tetragonal MoTiN (I4_1md, tetragonal), ε_[110] = -1%, uniaxial / DFT (r2SCAN) / mean density of states in a window of roughly ±0.2 eV centred on EF 0.697 states/eV per atom / strain energy Es 1.104 meV per atom / longitudinal stress in uniaxial tension (+) or compression (−) -2.920 GPa
rhombohedral BiAg2LiCl6 (R3, rhombohedral) / hybrid DFT (HSE06) (remark: doubtful: it includes the strain energy of another functional's geometry) / E_form -1.0 eV per atom
MnCo2PdNi4 (Pmmm) / DFT-PBEsol / total magnetic moment per atom 1.1 Bohr magnetons per atom
tetragonal Pd6ScSb (P4/mmm, tetragonal) / BLYP / mean density of states in a window of roughly ±0.2 eV centred on EF 0.364 states/eV per atom
trigonal BaAt2 (P-3m1, trigonal) / r²SCAN+D3(BJ) / bulk modulus B 10 GPa
A15 SnV3 / mTASK / mean density of states in a window of roughly ±0.2 eV centred on EF 1.266 states/eV per atom
orthorhombic AuFe8 (Immm, orthorhombic), magnetic moments reversed on every other (001) plane / MS-PBEl / total magnetic moment per atom 0.0 Bohr magnetons per atom
tetragonal ordered Hf0.5Zr0.5PtPd2 (P4/mmm, tetragonal), -0.8% biaxial strain parallel to (110) / DFT-PBEsol / mean atomic volume 15 Å³/atom
monoclinic C6H6N2OS2 (P2_1, monoclinic), under 1 GPa pressure / HSE06+D3(BJ) / mean atomic volume 11 Å³/atom [lab value: C6H6N2OS2 (P21) at ambient pressure: volume = 11.79 Å³/atom (203 K, diffraction)]
In3TiSn2O6 (C2/c) / DFT-PBEsol (remark: doubtful) / spin polarization near the Fermi level 2.34 % / largest local magnetic moment (spin contribution) 0.315 μB
monoclinic CrNa3H6 (C2/m, monoclinic), -1.5% biaxial strain parallel to (001) / hybrid DFT (HSE06) / mean atomic volume 11 Å³/atom
tetragonal Ni5Sc4Y (P4/mmm, tetragonal) / MACE-MPA-0 (machine-learned potential) / bulk modulus B 101 GPa
hexagonal Al2Cu3Ti (P6_3/mmc, hexagonal) / WC / mean density of states in a window of roughly ±0.4 eV centred on EF 0.469 states/eV per atom
triclinic SrSbS4 (P-1, triclinic) / DFT-PBEsol / electron effective mass m* 0.46 m0
tetragonal InRuNbSc (P4mm, tetragonal) / DFT-PBEsol / mean density of states in a window of roughly ±0.2 eV centred on EF 0.782 states/eV per atom / ⟨vF⟩ 2.490 10⁵ m/s
cubic SnTe2 (tin ditelluride) (Pa-3, cubic), +3% biaxial (111) strain at constant perpendicular cell length / r²SCAN+SOC (remark: doubtful) / mean density of states in a window of roughly ±0.4 eV centred on EF 0.434 states/eV per atom
cubic NiTa (Pm-3m, cubic) / MACE-MPA-0 (machine-learned potential) (remark: doubtful: the cell is unstable against strain in DFT) / elastic modulus C11 139.1 GPa / elastic modulus C12 201.5 GPa / elastic modulus C44 48.59 GPa
tetragonal NiSr3N2O (P4/mmm, tetragonal), -0.75% biaxial strain parallel to (001) / DFT (r2SCAN) / lattice constant a 3.751 angstrom / unit cell dimension c 8.834 angstrom / calculated density 4.883 g/cm3 / avg. NN distance rNN 2.219 angstrom / minimum distance from N to its nearest neighbors 1.749 angstrom / longest N–X distance (X = first-shell neighbor) 1.749 angstrom
tetragonal CdBeSi2As4 (I-4, tetragonal) / MACE-MPA-0 (machine-learned potential) / bulk modulus B 70 GPa
Sc2HfZr3Zn6 (I4mm), +1% biaxial strain in the (001) plane / PET-OMat-S (machine-learned potential) / mean atomic volume 19 Å³/atom
Cd8SeS3Te4 (Pm), at 4 GPa / HSE12s / calculated bandgap energy 1.0 eV
Heusler SnCo2Ti (Fm-3m, cubic), +3% biaxial (110) strain at constant perpendicular cell length / DFT-PBEsol / mean density of states in a window of roughly ±0.2 eV centred on EF 0.365 states/eV per atom / ⟨vF⟩ 2.939 10⁵ m/s / spin polarization near the Fermi level 53.79 % / largest local magnetic moment (spin contribution) 1.053 μB / strain energy Es 28.94 meV per atom / direction-averaged in-plane stress σip (positive for tension) 10.95 GPa [lab value: unstrained SnCo2Ti (Fm-3m): ordered moment = 1.03 μB (for Co, Moment per Co)]
hexagonal PtRu6Rh (P-6m2, hexagonal) / hybrid DFT (HSE06) / calculated bandgap energy 0.0 eV
trigonal Al3Ga2InAs6 (P3m1, trigonal), ε_[11-20] = -0.8%, uniaxial / r²SCAN+D3(BJ) / hole effective mass (harmonic mean over directions) 0.270 m0